Calculated properties

ZrNb3C4 [R-3m, rhombohedral] by r2SCAN → average volume per atom 12 A^3/atom
Ti5Hg2C3 [R-3m, rhombohedral] by r2SCAN → bulk modulus B0 152 GPa
Rb2PtTe2 [Immm, orthorhombic] by r²SCAN+rVV10 → −ΔE_rxn for O2 uptake 4.00 eV per molecule, first-step gravimetric O2 capacity 6.2 %
K5AgI4 [I4/m, tetragonal] by r2SCAN → average volume per atom 44 A^3/atom
Ta2Te3 [C2/m, monoclinic] by optB86b-vdW → average volume per atom 26 A^3/atom; vs experiment: volume 25.83 Å³/atom (diffraction)
fluorite-type RaF2 by AFQMC on cohesion (with the RPA's size correction) → E_coh (AFQMC) 5.111 eV/atom, correlation fraction of the cohesive energy (E_coh^corr/E_coh) 26 %
hedenbergite (CaFeSi2O6) by derived from the RPA on the spins' coupling (on r²SCAN+U's orbitals) (remark: too small to rank the orders) → ΔE_RPA = E(FM) − E(lowest antiparallel order) 0.2 meV per magnetic atom
ZrCo6Ge6 [P6/mmm, hexagonal], (0001) slab, spin-restricted by r2SCAN → specific surface energy 1.8 J m⁻²
Ta3Nb2B6 [Cmmm, orthorhombic], (151) slab by r2SCAN → specific surface energy 3.2 J m⁻²
C6H14N4 [P2_1/c, monoclinic] by r²SCAN+rVV10 → density 1.32 g/cm^3, energy relative to competing phases 86 meV atom⁻¹, atomization energy per atom 4.27 eV/atom
GdMgNi4 [F-43m] by r2SCAN → net magnetization 1.1 μ_B/atom
CaSc2Te4 [P2/m, monoclinic], (001) slab by r²SCAN+rVV10 → specific surface energy 0.6 J m⁻²
Sr2Ca2As2O [I4/mmm, tetragonal], (001) slab by r²SCAN+rVV10 → specific surface energy 0.6 J m⁻²
chalcopyrite MgSiAs2 [I-42d] by a photovoltaic cell's simulation (drift-diffusion, with HSE06's gap and AMSET on r²SCAN's bands) → power conversion efficiency under lamp illumination 3.1 %, FF under lamp light 71 %, Jsc/Pin under the lamp 65 mA/W, open-circuit voltage under lamp illumination 0.67 V
Ba8Mn8O21 [Pm, monoclinic] by r2SCAN → highest magnetic moment on any atom 3.02 Bohr magnetons, Js 0.00 T, energy change from FM to the most stable non-FM ordering -120 meV per magnetic atom
Fe5Cr(PO4)6 [C2/m], double counting: following, bands: pbesol, kelvin: 600 by PBEsol+DMFT at 600 K → proportion of states on the magnetic ions at that gap's poorer edge 0.00 %
Ti2Ni3Be [P6_3/mmc, hexagonal] by r2SCAN → bulk modulus B0 181 GPa
Mg2SeS [R-3m, rhombohedral] by AFQMC on cohesion (with the RPA's size correction) → E_coh (AFQMC) 3.81 eV/atom, correlation fraction of the cohesive energy (E_coh^corr/E_coh) 33 %
CdZn4Se4S [Imm2] by r2SCAN → net magnetization 0.0 μ_B/atom
AcAgBi2 [P4/nmm, tetragonal], (111) slab by r²SCAN+rVV10 → specific surface energy 0.8 J m⁻²
Fe2TiAl [Fm-3m] by r2SCAN (remark: not an altermagnet) → maximum spin polarization of the current over all directions 0.00 %, max. AM spin splitting 0.00 eV, average AM spin splitting 0.000 eV
V2O3(SO4)2 [C2/c] by r²SCAN+rVV10 → modulus of rigidity 29 GPa, Young's modulus 71 GPa
palmierite-type Ba3(PO4)2, (0001) slab by r2SCAN → ionization potential (IP) 4.5 eV
PdPtGe [P4/nmm, tetragonal] by the RPA on a second structure type (on r²SCAN's orbitals) → RPA-calculated relative energy E_rel of the C1_b (half-Heusler) structure 48 meV atom⁻¹